DFT results

compound & space group & case & theory & remark & result & expt. \\
\hline
LiFe2ZnAs2 & P4mm & Ni_Li defect, on 1 of 4 sublattice sites & DFT-r2SCAN & doubtful: it includes the strain energy of another functional's geometry & substitution energy 1.3 eV & - \\
Ru2FeSn & Fm-3m & (110) surface, 8.7 Å film & DFT (LDA) & - & magnetic moment 0.8 μB/atom & - \\
LiCrSSe & R3m & neutral S_Se defect, 28 atoms per supercell & WC & - & computed widest gap near the Fermi level 0.933 eV; computed gap between filled and empty levels 0.933 eV & - \\
MoSi3C4 & P3m1 & (11-20) surface, 7.7-Å-thick slab & DFT-PBEsol & - & work function 4.8 eV & - \\
Sc5InN6 & C2/m & - & DFT-r2SCAN & - & formation energy -1.8 eV/atom & - \\
wurtzite cadmium telluride & P63mc & (10-10) surface, 11.9-Å-thick slab & r2SCAN+D4 & - & ionization potential 5.5 eV & CdTe (phase not stated): ionisation energy = 5.78 eV (p-type, quoted as hole affinity) \\
fcc cobalt & - & - & DFT (LDA) & - & density of states within about 0.4 eV of the Fermi level 1.228 states/eV per atom; spin polarisation near the Fermi level -45.38 %; largest spin moment on one atom 1.621 μB & Co (cubic close-packed (fcc), nanocrystalline, Fm-3m): ordered moment = 1.8 μB (film, 21.6 nm, for Co, 300 K, SQUID magnetometry) \\
TaPbS2 & P63/mmc & - & r2SCAN+rVV10 & doubtful & density of states within about 0.2 eV of the Fermi level 0.325 states/eV per atom & - \\
InGa3P2As2 & Fmm2 & - & SevenNet-0 (machine-learned potential) & - & highest zone-centre vibration of the computed cell 324.7 cm⁻¹; energy of mixing from In2PAs and Ga2PAs in the P-4m2 structure 9.854 meV/atom & - \\
K2PtC2 & P-3m1 & P_C defect, on 1 of 12 sublattice sites & DFT-PBEsol & - & substitution energy 0.7 eV & - \\
zinc-blende SiGe & F-43m & (110) surface, H-capped slab of thickness 7.9 Å & DFT-PBE & - & distance between the film's outermost nuclei other than H 5.869 Å; shortest distance between two atoms other than H 2.404 Å & - \\
Na2LiGa3S3Se3 & P31m & - & DFT-PBEsol & - & computed smallest direct gap 1.238 eV & - \\
scheelite-type KO4I & - & (001) surface, 13.0-Å-thick slab & DFT-PBE & - & surface energy 0.1 J/m2 & - \\
SiO2 (silica) & Pna21 & (010) surface, 14.3-Å-thick slab & DFT-PBEsol & doubtful: it includes the strain energy of another functional's geometry & surface energy 2.0 J/m2 & SiO2 (amorphous, fused silica): mean surface energy = 0.3 J/m² (approximate, solid-vapour) \\
BiSb3Se4Te2 & - & isolated sheet & HSEsol & - & electron affinity 4.8 eV & - \\
phenacite-type germanium nitride & - & neutral V_Ge defect, 28 atoms per supercell & DFT-PBEsol & - & net spin moment of the cell 4.001 μB & - \\
TaNb3S8 & Cmmm & - & DFT-r2SCAN & - & computed band gap 0.0 eV & - \\
HfTi3N4 & R-3m & Bi_Hf defect, on 1 of 4 sublattice sites & DFT-r2SCAN & - & density of states within about 0.4 eV of the Fermi level 0.380 states/eV per atom & - \\
ilmenite-type zinc metastannate & R-3 & (0001) surface, 14.3-Å-thick slab & rigid-ion Morse (force field) & - & surface energy 0.9 J/m2 & - \\
Sn3S2Se4 & P-3m1 & Cl_Se defect (site 1 of 2), on 1 of 16 sublattice sites & DFT (LDA) & - & computed gap between filled and empty levels 0.000 eV & - \\
TiS3 (titanium trisulfide) & P21/m & isolated sheet, 2-layer & optB88-vdW & - & cleavage energy 0.4 J/m2 & - \\
Cu2SnS3 & Cc & (010) surface, 17.4 Å film & HSEsol & - & electron affinity 4.9 eV & - \\
CdZnSe2 & P-4m2 & neutral V_Zn defect, (001) biaxial strain ε = +3%, 32-atom cell, relative to the pure elements & PET-OMat-S (machine-learned potential) & - & formation energy 3.2 eV & - \\
In4Se3S & C2/m & isolated sheet, 1 ML & revPBE+D3 & doubtful & electron affinity 4.1 eV & - \\